Calculated properties

monoclinic TiAgF6 (space group C2) by r2SCAN+U -> formation energy -2.65 eV/atom
WSbO5 (space group Cc) by r2SCAN+rVV10 -> mean atomic volume 12.5 Å^3/atom
Sr2Lu2O5 (space group Pbam) by r2SCAN -> mean atomic volume 14.9 Å^3/atom
(110)-oriented tetragonal triniobium aluminide surface (space group P4/mmm) by r2SCAN -> vacuum work function 4.79 eV
triclinic ScAuGeO5 (space group P-1) by r2SCAN -> formation energy -1.91 eV/atom
B3 magnesium selenide by r2SCAN+rVV10 -> bulk modulus 51 GPa; vs experimental value: MgSe (Fm-3m): bulk modulus 62.8 GPa (powder, energy-dispersive X-ray diffraction under pressure)
monoclinic Ca5CAs2 (space group P2_1/c) by r2SCAN+rVV10 -> mean atomic volume 24.8 Å^3/atom
PtGaAl (space group R-3m) by r2SCAN -> magnetic moment 0.00 μ_B/atom
rhombohedral CoNiO3 (space group R3) by r2SCAN+U -> ρ_calc 6.23 g/cm3, ΔE vs. competing phases 74 meV atom⁻¹
InTaN (space group Cmc21) by r2SCAN -> magnetic moment 0.00 μ_B/atom
CaYNiF7 (space group Pca21) by r2SCAN+U -> magnetic moment 0.00 μ_B/atom
triclinic Pd8Mn (space group P-1) by r2SCAN -> mean atomic volume 14.9 Å^3/atom
Nb3Fe2Co4Al3 (space group P-3m1) by PBEsol -> maximum atomic magnetic moment μ_max 0.82 μ_B, magnetization 0.31 T, absolute value of the spin polarization at EF 99 %, energy by which FM order is favored over the best competing order 20 meV per magnetic atom
MnFe2B (space group Pnma), (210) surface by PBEsol -> vacuum work function 4.08 eV
ZrO2 (space group P-62m) by HSE06 -> calculated smallest direct gap 3.22 eV; vs experimental value: ZrO2 (monoclinic, P21/c): smallest direct gap 5.3 eV (electron energy loss spectroscopy)
Zn4Sn5Bi6Te (space group F-43m) by r2SCAN+rVV10 -> rigidity modulus 20 GPa, elastic modulus (E) 53 GPa